{"formula": "NiFe", "sg": "Pm3̄m", "xc": "PBE", "net magnetic moment [μB per atom]": 1.8, "lab value": "Fe0.5Ni0.5 (alloy, Fm-3m): saturation moment per atom = 1.69 μB (experimental value quoted from Swartzendruber et al.)"}
{"formula": "WSeTe", "case": "sheet, +1% uniaxial strain in its plane, at right angles to a shortest lattice vector", "xc": "HSE06", "calculated smallest direct gap [eV]": 1.918}
{"formula": "Sr₂ZrSnO₆", "sg": "P4/m", "case": "(110)-plane biaxial strain: -1%", "xc": "PBEsol", "lattice constant c [Å]": 4.115, "density [g/cm³]": 5.980, "mean distance to the nearest neighbour [Å]": 2.160, "shortest distance from Sn to its first shell of neighbours [Å]": 2.032, "longest distance from Sn to its first shell of neighbours [Å]": 2.064, "strain normal to the (110) plane [%]": 0.603}
{"formula": "TiVS₃Se", "sg": "P3m1", "case": "using the TiMoS₃Se cell parameters", "xc": "HSE06", "net magnetic moment [μB per atom]": 0.2}
{"formula": "Sc2InN3", "sg": "I4/mmm", "case": "-0.75% uniaxial strain along [001]", "xc": "SevenNet-0 (machine-learned potential)", "volume [Å³ per atom]": 12}
{"formula": "ordered W₀.₅Mo₀.₅O₃", "case": "2D sheet, uniaxial Δa/a0 = +1.5%, with a the shortest lattice vector", "xc": "PBEsol+U", "hole mass (harmonic mean over directions) [m_e]": 1.191}
{"formula": "RuCo₂NiSi₈", "sg": "Cm", "xc": "r2SCAN", "formation energy [eV per atom]": -0.4}
{"formula": "cubic perovskite SrNbO₃", "xc": "TPSS", "density of states within about 0.2 eV of the Fermi level [states/eV per atom]": 0.240}
{"formula": "LaSbSc2O6", "sg": "R32", "xc": "PBEsol", "lattice constant a [Å]": 5.701, "lattice constant c [Å]": 13.71, "density [g/cm³]": 5.762, "mean distance to the nearest neighbour [Å]": 2.119}
{"formula": "Bi₂SeTe₂", "case": "2D sheet", "xc": "PET-MAD-S 1.6 (machine-learned potential)", "mean in-plane Young's modulus of the sheet [N/m]": 45.88}
{"formula": "Cu₃Cd", "sg": "Pmmm", "xc": "MACE-MPA-0 (machine-learned potential)", "remark": "doubtful", "volume [Å³ per atom]": 14}
{"formula": "fluorite-type barium chloride", "xc": "TPSS", "calculated band gap [eV]": 6.1}
{"formula": "TlCdVO₄", "sg": "Cmcm", "xc": "r2SCAN", "net magnetic moment [μB per atom]": 0.0}
{"formula": "TiWN", "sg": "P3m1", "case": "-3% uniaxial strain along [0001]", "xc": "PET-OMAD-S (machine-learned potential)", "energy relative to the unstrained cell [meV/atom]": 10.48, "uniaxial stress, positive in tension [GPa]": -9.390}
{"formula": "rock-salt barium selenide", "sg": "Fm3̄m", "xc": "PBE", "remark": "without LO-TO splitting", "highest zone-center phonon frequency [cm⁻¹]": 99, "lab value": "highest zone-centre phonon = 100 cm⁻¹ (infrared reflection TO mode)"}
{"formula": "WSiC₂", "sg": "R3m", "xc": "PET-OMat-S (machine-learned potential)", "elastic constant C44 [GPa]": 66.35, "Poisson's ratio (Hill average)": 0.337, "longitudinal speed of sound in a polycrystal [km/s]": 6.199, "transverse speed of sound in a polycrystal [km/s]": 3.071, "elastic Debye temperature [K]": 452.0}